[DFT-HSE06] tetragonal NaAlS2 (P-4m2): mean atomic volume = 22.8 Å³ per atom
[DFT-r2SCAN] tetragonal VPd (P4/mmm) (remark: without LO-TO splitting): ω_max(Γ) = 239 cm^-1
[WC] tetragonal SrPt2B2C (I4/mmm): mean density of states in a window of roughly ±0.2 eV centred on EF = 0.146 states/eV per atom
[DFT-r2SCAN] monoclinic MgZn5Te2Se4 (Cm): hole effective mass mh* harmonically averaged over directions = 0.393 m0, highest zone-center phonon frequency of the computed cell = 319.7 cm^-1
[DFT-PBEsol] K4Pd2S3O3 (Cm): shear modulus (VRH average) = 15.81 GPa, Young's modulus (Voigt–Reuss–Hill average) = 41.70 GPa, highest zone-center phonon frequency of the computed cell = 439.9 cm^-1, formation energy referenced to the C2/m phases of K2PdO3 and K2PdS3 = 75.39 meV atom⁻¹, polycrystalline Poisson's ratio ν (Hill average) = 0.319, speed of sound (longitudinal, polycrystalline) = 3.995 km/s
[SevenNet-l3i5 (machine-learned potential)] tetragonal Au6Cu (P4/mmm): elastic stiffness coefficient c11 = 122.6 GPa, elastic stiffness coefficient c12 = 129.2 GPa, elastic stiffness coefficient c13 = 105.8 GPa, elastic stiffness coefficient c33 = 140.9 GPa, elastic stiffness coefficient c44 = 31.03 GPa
[DFT (LDA)] NiAs-type NbS, started as NiAs type: mean atomic volume = 14.9 Å³ per atom; vs lab value: volume = 15.42 Å³/atom (diffraction)
[rVV10] Ni4TeS3 (Pm): mean atomic volume = 18.0 Å³ per atom
[DD-r2SCANH] Ga3AlP4 (P-4m2), +1.5% biaxial strain in the (001) plane: computed band gap = 2.09 eV
[DFT-PBEsol] Si3Ge3N8 (R-3m): mean atomic volume = 9.1 Å³ per atom
[r2SCAN+SOC] rhombohedral Al5N2As3 (R3m): heat of formation = -0.57 eV/atom
[DFT (LDA)] trigonal Cs2PtC2 (P-3m1) (remark: doubtful: it includes the strain energy of another functional's geometry): heat of formation = -0.03 eV/atom
[DFT (LDA)] rhombohedral RbCoF6 (R-3m), on the lattice of RbIrF6: mean density of states in a window of roughly ±0.2 eV centred on EF = 0.807 states/eV per atom, spin polarization near EF = -100 %, maximum spin magnetic moment on a single atom = 1.295 μB
[DFT-HSE06] KCu2VO4 (I-42m): lowest optical-branch frequency at the BZ center (negative for an imaginary mode) = 29.07 cm^-1
[DFT-r2SCAN] hexagonal Lu2TeSeH2 (P-6m2), 1 + 1 superlattice: electron band mass = 0.24 m0
[SevenNet-0 (machine-learned potential)] rhombohedral Ti3Cr2 (R-3m), on the lattice of Ti3Mo2: lowest optical-branch frequency at the BZ center (negative for an imaginary mode) = 69.18 cm^-1
[DFT (LDA)] In3Al3PAs5 (P3m1): mean atomic volume = 24.3 Å³ per atom
[DFT-r2SCAN] rhombohedral LuScB2O6 (R-3), -0.5% uniaxial strain along [0001]: strain energy per atom = 0.116 meV atom⁻¹, uniaxial stress (tension positive) = -0.703 GPa
[DFT-PBEsol] hexagonal BaNiO3 (P63mc), +1.6% uniaxial strain along [1-100] (remark: without LO-TO splitting): ω_max(Γ) = 639 cm^-1
[DFT-HSE06] orthorhombic GeO2 (Cmc21): computed band gap = 5.18 eV; vs lab value: GeO2 (rutile, P42/mnm): band gap = 4.68 eV
[PET-OMat-S (machine-learned potential)] monoclinic YVCu2Te4 (P2/m): mean atomic volume = 26.9 Å³ per atom
[r2SCAN+D3(BJ)] orthorhombic AuC4N3 (Ima2): mean atomic volume = 15.5 Å³ per atom
[DFT-PBEsol] tetragonal Y3Cu2Al (P4/mmm) (remark: without LO-TO splitting): ω_max(Γ) = 244 cm^-1
[r2SCAN+D3(BJ)+SOC] trigonal SrCaCu2Ga2 (P-3m1): mean atomic volume = 21.4 Å³ per atom